{"compound": "Hf3PbO8", "space_group": "#71", "method": "hybrid DFT (HSE06)", "calculated direct gap E_g,dir [eV]": 2.953}
{"compound": "CuHg2AlS4", "space_group": "#121", "method": "SOGGA11-X", "calculated direct gap E_g,dir [eV]": 3.409}
{"compound": "AgInC4N4", "space_group": "P-43m", "system": "at 3 GPa", "method": "DFT (LDA)", "calculated direct gap E_g,dir [eV]": 4.026}
{"compound": "scandium arsenate", "space_group": "#65", "method": "DFT-PBEsol", "calculated direct gap E_g,dir [eV]": 0.855}
{"compound": "Sr4Sn2TeSe5", "space_group": "#12", "method": "r2SCANh", "calculated direct gap E_g,dir [eV]": 2.002}
{"compound": "Al2CS", "space_group": "P-4m2", "system": "at 4.5 GPa", "method": "GW (G₀W₀@r2SCAN)", "calculated direct gap E_g,dir [eV]": 2.498}
{"compound": "Cs2KZrOH5", "space_group": "I4mm", "system": "-0.5% uniaxial strain along [100]", "method": "GLLB-SC", "calculated direct gap E_g,dir [eV]": 5.025}
{"compound": "BaHfN2", "space_group": "I-42d", "method": "DFT (LDA)", "calculated direct gap E_g,dir [eV]": 2.265, "measured": "BaHfN2 (P4/nmm): smallest direct gap 2.18 eV (298 K, diffuse reflectance)"}
{"compound": "Cd5SSe4", "space_group": "#160", "method": "DD-RSH-CAM", "calculated direct gap E_g,dir [eV]": 1.903}
{"compound": "Pb5CdSe3Te3", "space_group": "#156", "method": "revTPSS", "calculated direct gap E_g,dir [eV]": 0.754}
{"compound": "SiGe", "space_group": "#51", "system": "+1.5% biaxial strain in the (010) plane", "method": "revM11", "calculated direct gap E_g,dir [eV]": 4.885}
{"compound": "YGaAl2N4", "space_group": "P-42m", "method": "GW (G₀W₀@PBEsol)", "calculated direct gap E_g,dir [eV]": 3.718}
{"compound": "InGa2P2Sb", "space_group": "Imm2", "system": "-2.25% uniaxial strain along [010], other dimensions held", "method": "hybrid DFT (HSE06)", "calculated direct gap E_g,dir [eV]": 0.990, "total energy per atom referenced to zero strain [meV atom⁻¹]": 5.300, "uniaxial stress σ (positive in tension) [GPa]": -3.109}
{"compound": "2-MnP4", "space_group": "P-1", "system": "+2% biaxial strain in the (010) plane, other dimensions held", "method": "mTASK", "calculated direct gap E_g,dir [eV]": 0.957, "measured": "unstrained MnP4 (monoclinic 8-layer (8L), C2/c): band gap 0.28 eV (single crystal, thermal gap, twice the resistivity activation energy, resistivity vs temperature)"}
{"compound": "Fr2NbOF5", "space_group": "#107", "method": "r2SCAN+rVV10", "calculated direct gap E_g,dir [eV]": 4.981}
{"compound": "Cu2GeSSe2", "space_group": "Cmc21", "method": "DFT (LDA)", "remark": "doubtful: the gap is so narrow that the bands may be crossed or inverted", "calculated direct gap E_g,dir [eV]": 0.109}